Within DFT-r2SCAN, FeIr8 (I4/mmm) is found to have a cell length a of 8.118 Å, a c of 3.827 Å, a density of 20.99 g/cc, an average distance from each atom to its closest neighbor of 2.694 Å, a shortest Ir–neighbor distance in the first coordination shell of 2.689 Å and a largest Ir–ligand distance in the first coordination shell of 2.723 Å.
ScSiGeTaO8 (I-4m2) (+2.4% (001) biaxial strain) was studied in DFT-r2SCAN, where its cell length a equals 6.713 Å, its c equals 5.967 Å, its density equals 5.614 g/cc, its average distance from each atom to its closest neighbor equals 1.763 Å, its shortest Ge–neighbor distance in the first coordination shell equals 1.745 Å and its largest Ge–ligand distance in the first coordination shell equals 1.745 Å.
Within DFT-r2SCAN, HfTa2VC3 (R3m) (+2% biaxial strain in the (0001) plane) is found to have a cell length a of 3.182 Å, a c of 29.83 Å, a density of 11.95 g/cc, an average distance from each atom to its closest neighbor of 2.179 Å, a shortest Ta–neighbor distance in the first coordination shell of 2.231 Å and a largest Ta–ligand distance in the first coordination shell of 2.330 Å.
ZrV2Se4Te2 (P3m1) (spins ferromagnetic) was studied in rev-vdW-DF2, where its cell length a equals 3.586 Å, its c equals 18.66 Å, its density equals 6.108 g/cc and its average distance from each atom to its closest neighbor equals 2.613 Å.
Within DFT-PBEsol, CsBrI6 (R-3m) is found to have a cell length a of 11.51 Å, a c of 9.627 Å, a density of 4.393 g/cc and an average distance from each atom to its closest neighbor of 2.943 Å.
Within DFT-r2SCAN, HfTaNbWC4 (Cm) is found to have a cell length a of 10.50 Å, a lattice parameter b of 3.165 Å, a c of 5.486 Å, a density of 12.66 g/cc, an average distance from each atom to its closest neighbor of 2.211 Å and a conventional unit cell angle β of 100.1 °.
A sheet of Pb2SSe was studied in DFT-PBEsol, where its cell length a equals 4.249 Å, its lattice parameter b equals 4.257 Å, its average distance from each atom to its closest neighbor equals 2.721 Å, its height difference Δz between the highest and lowest atoms equals 2.773 Å, its shortest S–neighbor distance in the first coordination shell equals 2.668 Å and its largest S–ligand distance in the first coordination shell equals 3.078 Å.
Nb5MoCo4 (P4/mmm) was studied in DFT-r2SCAN, where its cell length a equals 3.197 Å, its c equals 14.24 Å, its density equals 9.089 g/cc, its average distance from each atom to its closest neighbor equals 2.660 Å, its shortest Nb–neighbor distance in the first coordination shell equals 2.627 Å and its largest Nb–ligand distance in the first coordination shell equals 3.197 Å.
TaNbSe (P4mm) (P4mm order with 27% unlike pairs) was studied in r2SCAN+D3(BJ), where its cell length a equals 3.374 Å, its c equals 9.856 Å, its density equals 10.45 g/cc and its average distance from each atom to its closest neighbor equals 2.713 Å.
LaCoGe (P4/nmm) (spins ferromagnetic) was studied in DFT-PBEsol, where its cell length a equals 4.120 Å, its c equals 7.004 Å, its density equals 7.556 g/cc and its average distance from each atom to its closest neighbor equals 2.596 Å. Measurements on LaCoGe (P4/nmm) find a = 4.194, c = 7.028 Å (diffraction).
Within DFT-r2SCAN, MgCu2SiSe4 (Pmn21) (+3% biaxial strain in the (010) plane) is found to have a cell length a of 8.187 Å, a lattice parameter b of 6.607 Å, a c of 6.709 Å, a density of 4.533 g/cc, an average distance from each atom to its closest neighbor of 2.377 Å and a shortest Si–neighbor distance in the first coordination shell of 2.295 Å. Experimentally, MgCu2SiSe4 (Pmn21) has a = 7.953, b = 6.797, c = 6.507 Å (293 K, diffraction, on the paper's own axes). Experimentally, unstrained MgCu2SiSe4 (orthorhombic, Pmn21) has a density of 4.676 g/cm³ (single crystal, calculated from X-ray cell).
Within DFT-r2SCAN, Mg2ScPd9 (R-3m) is found to have a cell length a of 5.164 Å, a c of 26.45 Å, a density of 8.575 g/cc, an average distance from each atom to its closest neighbor of 2.695 Å, a shortest Sc–neighbor distance in the first coordination shell of 2.981 Å and a largest Sc–ligand distance in the first coordination shell of 2.981 Å.